Computed values

formula & symmetry & system & experiment & theory & remark & result \\
\hline
tetragonal Bi$_2$O$_2$Se & I4/mmm & - & - & GW (G0W0@r²SCAN) & - & calculated largest gap near E$_F$ 1.101 eV; calculated energy gap between occupied and unoccupied states 1.101 eV \\
rhombohedral AuNiPd$_2$ & R-3m & - & - & MACE-MPA-0 (machine-learned potential) & - & elastic stiffness c44 39.89 GPa; Poisson's ratio (Voigt–Reuss–Hill average) 0.365; polycrystalline longitudinal elastic wave velocity v$_l$ 4.099 km/s; speed of sound (shear waves, polycrystal) 1.889 km/s; Θ$_D$ (elastic) 256.0 K \\
hexagonal Ag$_2$Al$_3$Ni & P-6m2 & - & - & DFT-r2SCAN & - & density of states within about 0.4 eV of the Fermi energy 0.296 states/eV per atom \\
pyrite-type N$_2$Si & - & point defect Mg$_{\mathrm{Si}}$, site fraction 1/16 & - & DFT-HSE06 & doubtful: it includes the strain energy of another functional's geometry & energy of substitution 5.93 eV \\
cubic AgCl$_6$Cs$_2$Ir & Fm-3m & - & - & PET-OMat-S (machine-learned potential) & without LO-TO splitting & highest Γ-point phonon frequency 300 cm-1 \\
Mg3TiZn8 & P3m1 & - & - & DFT-r2SCAN & - & density of states within about 0.4 eV of the Fermi energy 0.468 states/eV per atom \\
AgAl & Pm-3m & - & - & GAM & doubtful & density of states within about 0.4 eV of the Fermi energy 0.430 states/eV per atom \\
triclinic Al$_5$As$_2$Sb$_4$Si & P1 & dopants close together & - & OFR2 & doubtful: it includes the strain energy of another functional's geometry & binding energy E$_b$ of the defect pair (negative for attraction) 0.036 eV \\
trigonal Al$_2$AsGaN$_2$ & P3m1 & point defect Zn$_{\mathrm{Al}}$ (site 3 of 4), site fraction 1/16 & - & rMS-RPBEl & doubtful: it includes the strain energy of another functional's geometry & energy of substitution 1.00 eV \\
YSc2Hf3C5N & P1 & - & - & DFT-PBEsol & - & density of states within about 0.4 eV of the Fermi energy 0.374 states/eV per atom; formation energy referenced to the C2/m phases of YSc$_2$Hf$_3$N$_6$ and YSc$_2$Hf$_3$C$_6$ -32.92 meV/atom \\
monoclinic CoIr$_2$(100) surface & C2/m & 18.6 Å thick layer & - & BLYP & - & magnetic moment per atom 0.62 Bohr magnetons per atom \\
vacancy-ordered double perovskite Br$_6$Cs$_2$Te & Fm-3m & point defect S$_{\mathrm{Br}}$, site fraction 1/24 & undoped Br6Cs2Te (Fm-3m): optical gap 2.68 eV (powder, UV-visible absorption) & DFT-HSE06 & - & calculated largest gap near E$_F$ 2.364 eV; calculated energy gap between occupied and unoccupied states 0.000 eV \\
tetragonal BeGeNa$_2$Se$_4$ & I-4 & - & - & WC & - & calculated E$_{gap}$ 1.90 eV \\
tetragonal Ag$_4$LaMg$_8$ & I4/mmm & - & - & DFT-PBEsol & - & density of states within about 0.4 eV of the Fermi energy 0.522 states/eV per atom \\
scrutinyite (O$_2$Pb) & - & point defect Lu$_{\mathrm{Pb}}$, site fraction 1/16 & - & DFT-r2SCAN & - & net μ$_{spin}$ per cell 1.021 Bohr magnetons; maximum local spin moment 0.468 Bohr magnetons \\
monoclinic CdCl$_2$OPb & P2$_1$/c & point defect Cd$_{\mathrm{Pb}}^{0}$, 40-site supercell, all Δμ = 0 relative to the elemental phases & - & DFT-PBEsol & - & defect formation energy 1.20 eV \\